Crystal, Symmetry, System, Functional, Remark, Result, experimental value
cubic perovskite LaFeO3, -, -, DFT (PBEsol), doubtful, mean atomic volume 11.0 Å^3/atom, LaFeO3 (Pnma): volume = 12.11 Å³/atom (diffraction)
Mn4FePtNi4, P4mm, -, r2SCAN meta-GGA, -, a-axis lattice constant 2.881 Å; unit cell dimension c 15.25 Å; ρ 9.251 g/cc; avg. NN distance r_NN 2.522 Å, -
Sr6CSCl6, No. 123, -, DFT (PBEsol), -, elastic tensor component C44 14.04 GPa; ν_H 0.260; isotropic aggregate V_P 4.550 km/s; shear sound speed (polycrystalline) 2.592 km/s; Debye temperature (elastic) 281.5 K, -
Ca3RuO6, No. 12, -, DFT (PBEsol), -, electronic DOS in a window of about ±0.2 eV centered on the Fermi energy 0.421 states/eV per atom; spin polarization near the Fermi level 90.47 %; maximum local spin moment 1.283 Bohr magnetons, -
ZnGaNO, No. 29, -, HSE06 hybrid DFT, -, calculated minimum direct band gap 2.668 eV, -
Ti2HgBr4, No. 12, -, r²SCAN+rVV10, -, mean atomic volume 27.6 Å^3/atom, -
Ni7GaAs2, No. 139, -1% (001) biaxial strain, DFT (PBEsol), -, mean atomic volume 12.1 Å^3/atom, -
PbCdSTe, No. 160, -, MACE-MPA-0 (machine-learned potential), without LO-TO splitting, highest-frequency Γ mode without LO–TO splitting 228 cm-1, -
ZrSiO4, Cmmm, -, DFT (PBEsol), -, lowest optical-branch frequency at the BZ center (negative for an imaginary mode) 133.6 cm-1; average high-frequency dielectric constant 4.595; long-wavelength refractive index n_∞ averaged over polarisation directions 2.143, "ZrSiO4 (phase not stated): electronic permittivity = 3.8 (from refractive index squared); ZrSiO4 (zircon): refractive index = 1.923 (at 589 nm, 293 K, birefringent crystal)"
KLaTe4, No. 125, -, r2SCAN meta-GGA, -, mean atomic volume 36.6 Å^3/atom, -
MnFe2Al, No. 216, -, DFT (PBEsol), not the ground state, Debye temperature (elastic) 380.7 K, -
CSe2, No. 194, -, vdW-DF-C09, -, electronic DOS in a window of about ±0.2 eV centered on the Fermi energy 0.621 states/eV per atom, -
MgAl2Se4, No. 46, Ima2 site ordering, BEEF-vdW, -, calculated energy gap 1.55 eV, -
CoIrNi4Zn2C2, No. 139, -, WC, -, electronic DOS in a window of about ±0.2 eV centered on the Fermi energy 0.630 states/eV per atom, -
Sc2IrCo, No. 123, -, BLYP, -, electronic DOS in a window of about ±0.2 eV centered on the Fermi energy 0.379 states/eV per atom; mean carrier speed at the Fermi energy 4.985 10⁵ m/s; spin polarization near the Fermi level 36.83 %; maximum local spin moment 0.414 Bohr magnetons, -
C22F14, No. 12, 8 GPa, optPBE-vdW, -, mean atomic volume 10.0 Å^3/atom, C22F14 (C2/m) at ambient pressure: volume = 12.50 Å³/atom (diffraction)